We ran r²SCAN on PdEuGe<sub>3</sub>(100) (I4mm) (film 4.4 angstroms in thickness) and found that its WF is 4.2 eV.
When Al<sub>3</sub>GaW<sub>3</sub>Ge<sub>2</sub>(001) (C2) (film 20.0 angstroms in thickness) is calculated with optPBE-vdW, the WF is 4.5 eV.
When CuPt<sub>3</sub>(11-20) (R-3m) (film 4.1 angstroms in thickness) is calculated with optPBE-vdW, the WF is 5.4 eV.
We ran r²SCAN+SOC on the (010) surface of Au2GaTe3 (Cc) (13.1 Å film) and found that its WF is 5.1 eV.
When the (0001) surface of Nb2V3Mo2 (R-3m) (12.5 Å film) is calculated with SOGGA, the WF is 3.9 eV.
We ran PBEsol on BiCa<sub>2</sub>Sb(11-20) (R3m) (film 9.8 angstroms in thickness) and found that its WF is 3.6 eV.
We ran HSE12s on Zn<sub>2</sub>PdBa(11-20) (R3m) (film 8.8 angstroms in thickness) and found that its WF is 2.9 eV.
We ran HSE06 on Nb<sub>5</sub>Ta<sub>4</sub>Hf(101) (P4/mmm) (film 9.7 angstroms in thickness) and found that its WF is 3.7 eV.
When RhIrW(010) (P2<sub>1</sub>/m) (film 6.5 angstroms in thickness) is calculated with mBEEF, the WF is 5.1 eV.
When Sn<sub>3</sub>Co<sub>2</sub>(0001) (P6<sub>3</sub>/mmc) (film 18.9 angstroms in thickness) is calculated with PBEsol, the WF is 4.2 eV.
We ran r²SCAN on Cu<sub>5</sub>Pt<sub>2</sub>Ge(100) (Pbam) (film 7.9 angstroms in thickness) and found that its WF is 4.6 eV.
We ran HSE06 on a (0001) surface slab of CoIr<sub>4</sub> (~11 Å slab cut parallel to {111} of the cubic parent structure, with Ru occupying the outermost Ir sites) (remark: doubtful) and found that its WF is 5.2 eV.
We ran r²SCAN on NiScMg(001) (Cmcm) (film 3.8 angstroms in thickness) and found that its WF is 3.5 eV.
We ran HSE06 on the (001) surface of Ta2Nb9 (C2/m) (6.2 Å film) and found that its WF is 3.7 eV.
We ran HSE06 on Ni<sub>3</sub>CoSc<sub>4</sub>(110) (P4/mmm) (film 4.4 angstroms in thickness) (remark: doubtful) and found that its WF is 3.3 eV.
When a (100) surface slab of Al<sub>3</sub>MoTi<sub>2</sub> (slab thickness of about 8 Å, indexed in the ordered cell, Al atoms nearest the surface replaced with Ge) is calculated with TM, the WF is 3.7 eV.
When the (100) surface of Ni2ZrGe2 (I4/mmm) (3.8 Å film) is calculated with HSE06, the WF is 4.4 eV.
We ran PBEsol on the (100) surface of orthorhombic LuFeO3 (Pnma) (5.5 Å film) (remark: doubtful) and found that its WF is 4.2 eV. As measured, LuFeO3 (hexagonal, P63cm) has a work function of 4.6 eV (film, (001) face, UPS).
When GaAg<sub>2</sub>CaS<sub>4</sub>(100) (I-42m) (film 13.6 angstroms in thickness) is calculated with HISS, the WF is 7.0 eV.
When Ti<sub>4</sub>C<sub>2</sub>PSe(11-20) (P-6m2) (film 6.4 angstroms in thickness) is calculated with PBEsol, the WF is 4.2 eV.
When the (101) surface of Ti6C2N (P42/mnm) (8.7 Å film) is calculated with LDA, the WF is 3.6 eV.
We ran BEEF-vdW on NiHf<sub>4</sub>Ge<sub>4</sub>(110) (C2/m) (film 13.8 angstroms in thickness) and found that its WF is 4.6 eV.
We ran PBEsol on the (101) surface of Ta4CoP (P4/mcc) (7.7 Å film) and found that its WF is 4.3 eV.
When Co<sub>4</sub>TiGe<sub>6</sub>(001) (I-42m) (film 12.7 angstroms in thickness) is calculated with r²SCAN+rVV10, the WF is 5.1 eV.
When Co<sub>3</sub>MoSi<sub>5</sub>(11-20) (P3m1) (film 3.8 angstroms in thickness) is calculated with r²SCAN, the WF is 4.7 eV.
We ran HSEsol on MnP-type RhSb(001) (film 12.6 angstroms in thickness) and found that its WF is 4.8 eV.
We ran HSE06 on the (110) surface of RhCo (I41/amd) (7.7 Å film) and found that its WF is 4.4 eV.
When Co<sub>2</sub>Sr<sub>3</sub>O<sub>4</sub>Cl<sub>2</sub>(101) (I4/mmm) (film 11.4 angstroms in thickness) is calculated with r²SCAN+rVV10, the WF is 3.9 eV.
When AlPtY<sub>2</sub>(110) (P4/mmm) (film 7.5 angstroms in thickness) is calculated with r²SCAN, the WF is 3.6 eV.
We ran LDA on InTeS<sub>2</sub>(10-10) (R-3m) (film 4.4 angstroms in thickness) and found that its WF is 5.3 eV.
When the (10-10) surface of SnAs (P63/mmc) (10.3 Å film) is calculated with PBEsol, the WF is 4.8 eV.
When CuAu<sub>2</sub>Sc<sub>3</sub>(110) (P4/mmm) (film 7.0 angstroms in thickness) is calculated with r²SCAN+rVV10+SOC, the WF is 3.7 eV.